Simulation summary

Ir3RhIn4 [I4/mmm] by DFT (r2SCAN) => unit-cell parameter a 4.588 Å, c 12.68 Å
Ba2Pd4SbBi3 [C222], Ge substituting for Bi (4-fold site), 1 in 9 by DFT (r2SCAN) => unit-cell parameter a 6.877 Å, b lattice parameter 6.900 Å, c 10.80 Å, avg. dopant–NN distance (4 neighbors) 2.522 Å, volume change per atom -1.741 %
In<sub>3</sub>Ga<sub>4</sub>AlSb<sub>8</sub> [Cm, no. 8] by DFT (r2SCAN) => unit-cell parameter a 7.715 Å, b lattice parameter 4.454 Å, c 29.25 Å
LaRh [P2<sub>1</sub>/m, no. 11] by DFT (r2SCAN) => unit-cell parameter a 3.967 Å, b lattice parameter 4.142 Å, c 6.080 Å, mass density 8.503 g/cm3, mean nearest-neighbour distance 2.912 Å, average distance d<sub>avg</sub> from Rh to the 9 nearest atoms 3.021 Å
DyCu4In [F-43m], Ag-on-In substitution (Ag_In), 1 of 4 replaced by DFT (PBEsol) (remark: doubtful: the run may have ended in a false, metastable or unconverged electronic or spin state) => unit-cell parameter a 7.108 Å, avg. dopant–NN distance (16 neighbors) 2.957 Å, volume change per atom -0.869 %
Sr2GeSe4 [Ama2], Cl substituting for Se (3-fold site), 1 in 16 by hybrid DFT (HSE06) => unit-cell parameter a 10.66 Å, b lattice parameter 10.59 Å, c 7.470 Å, volume change per atom 1.817 %
K<sub>6</sub>InTe<sub>4</sub>Cl [P6<sub>3</sub>mc, no. 186] by DFT (r2SCAN) => unit-cell parameter a 11.38 Å, c 8.079 Å [expt.: a = 11.288, c = 8.013 Å (298 K, diffraction)]
Y<sub>2</sub>Sc<sub>2</sub>In<sub>2</sub>O [I4/mmm, no. 139] by DFT (r2SCAN) => unit-cell parameter a 4.435 Å, c 15.99 Å
Sr<sub>2</sub>Au<sub>3</sub>Ga [Pmm2, no. 25], Al substitutional on Ga (Al<sub>Ga</sub>), substituted fraction x = 1/4 by DFT (r2SCAN) => unit-cell parameter a 4.055 Å, b lattice parameter 4.630 Å, c 8.075 Å, avg. dopant–NN distance (3 neighbors) 2.527 Å, volume change per atom 0.262 %
TaMo<sub>3</sub>Se<sub>7</sub>Te [P3m1, no. 156] by r2SCAN+rVV10 => unit-cell parameter a 3.372 Å, c 26.26 Å
SrYSb [I4/mmm, no. 139], P substitutional on Sb (P<sub>Sb</sub>), x_P = 10% by DFT (r2SCAN) => unit-cell parameter a 4.802 Å, c 17.17 Å, avg. dopant–NN distance (9 neighbors) 3.277 Å, volume change per atom -1.799 %
Pt<sub>5</sub>SnSb [P4/mmm, no. 123], Pb substitutional on Sb (Pb<sub>Sb</sub>), substituted fraction x = 1/4 by DFT (r2SCAN) => unit-cell parameter a 4.019 Å, c 7.676 Å, avg. dopant–NN distance (8 neighbors) 2.757 Å, volume change per atom 0.702 %
orthorhombic HgO by r2SCAN+D3(BJ) => unit-cell parameter a 6.687 Å, b lattice parameter 5.492 Å, c 3.535 Å, mass density 11.08 g/cm3, mean nearest-neighbour distance 2.057 Å, average distance d<sub>avg</sub> from Hg to the 2 nearest atoms 2.060 Å [expt.: a = 6.613, b = 5.521, c = 3.522 Å (diffraction, on the paper's own axes), density = 11.22 g/cm³ (montroydite, orthorhombic)]
ZrSnSe<sub>4</sub>, two-dimensional (2D) nanosheet by DFT (r2SCAN) => unit-cell parameter a 3.794 Å, b lattice parameter 6.723 Å, mean nearest-neighbour distance 2.697 Å, thickness excluding van der Waals radii 3.157 Å, average distance d<sub>avg</sub> from Zr to the 6 nearest atoms 2.711 Å
ScOsGe [P-62m, no. 189] by DFT (r2SCAN) => unit-cell parameter a 6.968 Å, c 3.437 Å [expt.: a = 6.928 Å]
ThCu<sub>2</sub>P<sub>2</sub> [P-3m1, no. 164] by hybrid DFT (HSE06) => unit-cell parameter a 4.033 Å, c 6.473 Å, mass density 7.670 g/cm3, mean nearest-neighbour distance 2.505 Å, minimum interatomic distance 2.410 Å [expt.: a = 4.028, c = 6.469 Å (diffraction)]